First-principles data

- ordered BeS0.5Se0.5 (space group P-4m2), uniaxial strain ε = +1.6% along [110]: GLLB-SC calculated band gap 4.14 eV
- KRb3Br4F4 (space group Amm2): DD-r²SCANH calculated band gap 5.36 eV
- Fe5W (space group P-62m), keeping the WNi5 lattice: r2SCAN meta-GGA mean density of states in a window of roughly ±0.2 eV centred on EF 1.051 states/eV per atom, DOS spin polarization near EF -38.73 %, highest spin moment of any atom 2.346 μB
- Ag4PtPd4 (space group I4/mmm), uniaxial strain ε = -2% along [001]: EAM (force field) strain energy per atom 1.350 meV per atom, uniaxial normal stress (compression negative) -1.331 GPa
- HfK2H6 (space group P-62m): BLYP (remark: without LO-TO splitting) highest optical phonon frequency at Γ 1381 1/cm
- TlNbO4 (space group P2/c): HSE06 hybrid DFT calculated band gap 3.56 eV
- BiAgBaTe3 (space group P2_1/m): r2SCAN meta-GGA effective mass of electrons 0.25 m_e
- Ga3ZnSi4 (space group Imm2): PET-OMAD-S (machine-learned potential) average volume per atom 16.5 Å3/atom
- SnCdNa2Se4 (space group I-4): GGA-PBEsol (remark: without LO-TO splitting) highest optical phonon frequency at Γ 232 1/cm
- CsAlS2 (space group C2/c), +2.4% uniaxial strain along [010], other dimensions held: TASK calculated minimum direct band gap 5.803 eV
- Be3MgSe4 (space group P-43m): PET-OMAD-S (machine-learned potential) bulk modulus 67 GPa
- AuZr2Mg (space group P4mm): GGA-PBEsol formation energy -0.33 eV per atom
- BaZn4Si3 (space group P4/mmm): GGA-PBEsol (remark: without LO-TO splitting) highest optical phonon frequency at Γ 366 1/cm
- TiTaGaC (space group P-3m1): HSE06 hybrid DFT mean density of states in a window of roughly ±0.2 eV centred on EF 0.237 states/eV per atom
- Mg3HfZr2Ni6 (space group Immm): r²SCAN+rVV10 calculated band gap 0.00 eV
- Cu3Ag2Pt (space group P-6m2): MACE-MPA-0 (machine-learned potential) lowest zone-center optical phonon frequency (negative if imaginary) 38.68 1/cm
- GaCo3 (space group I4/mmm): HSEsol (remark: doubtful: the cell isn't fully relaxed) magnetic moment per atom 1.33 μ_B/atom
- Ba2NiPt2 (space group P-3m1): HISS mean density of states in a window of roughly ±0.4 eV centred on EF 0.572 states/eV per atom, modulus of rigidity (Hill average) 13.01 GPa, Young's modulus E in the Hill approximation 33.86 GPa, C11 102.5 GPa, C12 27.34 GPa, C13 4.64 GPa
- MgIn2O4 (space group Cmcm): r2SCAN meta-GGA calculated band gap 2.08 eV
- AgNaF2 (space group R-3m): r2SCAN meta-GGA effective mass of electrons 0.98 m_e
- PtNiF6 (space group R-3): SevenNet-0 (machine-learned potential) average volume per atom 12.9 Å3/atom [observed: volume = 12.00 Å³/atom (diffraction)]
- YLa3O8 (space group Cm): AM05 average volume per atom 14.5 Å3/atom
- AlPd2Pt (space group P4/mmm): GGA-PBEsol (remark: without LO-TO splitting) highest optical phonon frequency at Γ 240 1/cm
- ordered Sc0.5Al0.5N (space group P3m1), 7.5 GPa: HSE06 hybrid DFT calculated minimum direct band gap 4.536 eV